Ti4MgC2P in P-6m2
functional: OFR2
volume: 13.9 Å³ per atom

Rb2AgZrOF5 in I4mm
functional: HSE06
computed band gap: 4.47 eV

In2AlP2Sb in Cm
functional: optB86b-vdW
computed smallest direct gap: 0.372 eV

LiZrAsO5 in C2/c
functional: HSE06
remark: doubtful
hole mass (harmonic mean over directions): 0.740 m_e

LiScIrP in F-43m
functional: vdW-DF3-opt1
volume: 13.9 Å³ per atom

MgZn2O3 in P3m1, at 10 gigapascals
functional: PBE0
computed band gap: 3.84 eV
observed: MgZn2O3 (alloy, P63mc): band gap = 3.99 eV (film, optical transmission)

indium bismuthide (InBi) in P4/nmm, (001) plane strained biaxially by +0.8%
functional: r2SCAN-L
volume: 31.9 Å³ per atom
observed: unstrained InBi (P4/nmm): volume = 29.88 Å³/atom (diffraction)

NiSn in P63/mmc, uniaxially strained by -0.75% along [0001]
functional: PBEsol
volume: 16.7 Å³ per atom
observed: unstrained NiSn (P63/mmc): volume = 18.18 Å³/atom (diffraction)